Calculated properties

[r2SCAN meta-GGA] D022 Al3Ti, at 3 GPa: phonon contribution to the basal-plane electrical resistivity at 300 K = 8.596 μΩ·cm, ρ_c (phonon-limited, 300 K) = 9.338 μΩ·cm, e-ph coupling constant = 0.162, electron mean free path at 300 K = 17.05 nm; vs measured: Al3Ti (I4/mmm): resistivity 20 μΩ cm (film, approximate value)
[SevenNet-0 (machine-learned potential)] cubic CeO2, -2% biaxial strain in the (001) plane: lowest optical phonon frequency at Γ (imaginary shown as negative) = 250.3 cm-1
[DFT (PBEsol)] hcp Zn: phonon contribution to the basal-plane electrical resistivity at 300 K = 5.413 μΩ·cm, ρ_c (phonon-limited, 300 K) = 6.012 μΩ·cm, e-ph coupling constant = 0.425, electron mean free path at 300 K = 17.93 nm; vs measured: resistivity 5.9 μΩ cm (hexagonal, single crystal, in the basal plane, 298 K), resistivity 5.83 μΩ cm (single crystal, along c, 273 K), electron–phonon coupling constant 0.37 (recommended thermodynamic lambda)
[HSEsol] LiBSiO4 (space group I-4): computed electronic band gap = 8.38 eV
[SCAN] BaGeF6 (space group R-3m): computed direct band gap = 6.767 eV
[PBE+D3(BJ)] 3C-SiC (space group F-43m), -2% uniaxial strain along [110] (remark: doubtful): hole effective mass (harmonic mean over directions) = 0.521 m_0; vs measured: unstrained SiC (3C, F-43m): hole mass 0.45 m_e
[DFT (PBEsol)] PbSb2O6 (space group P-31m), at 12 GPa: volume strain ε_V = -10.11 %
[DFT-LDA] half-Heusler FeTaSb (space group F-43m): formation energy = -0.44 eV/atom
[PET-OMAD-S (machine-learned potential)] SrBaO2 (space group P4/mmm): V/N = 19.0 Å³ per atom
[HSE06@PBE] HgNa2Se2 (space group I4/mmm): computed direct band gap = 2.257 eV
[WC+SOC] half-Heusler PtHfGe: computed electronic band gap = 1.02 eV
[r2SCAN+SOC] Sn2CuAg (space group P3m1): mean density of states in a window of roughly ±0.2 eV centred on E_F = 0.430 states/eV per atom
[DFT (PBEsol)] CaO, +1.5% uniaxial strain along [001]: V/N = 13.7 Å³ per atom; vs measured: unstrained CaO (Fm-3m): volume 13.94 Å³/atom (298 K, diffraction)
[PBE+rVV10L] hcp Mg (space group P63/mmc), +3% biaxial strain in the (10-10) plane: mean density of states in a window of roughly ±0.2 eV centred on E_F = 0.421 states/eV per atom, Drude ħω_p (rms average over x, y and z) = 7.811 eV, ⟨ρλ⟩ (orientational average) = 9.634 10⁻¹⁶ Ω m², average of the two in-plane principal stresses (tension taken as positive) = 1.433 GPa
[DFT (PBEsol)] LiScGe (space group P63mc) (remark: without LO-TO splitting): highest optical phonon frequency at Γ = 505 cm-1
[DFT (PBEsol)] InScSi2O7 (space group C2): V/N = 11.8 Å³ per atom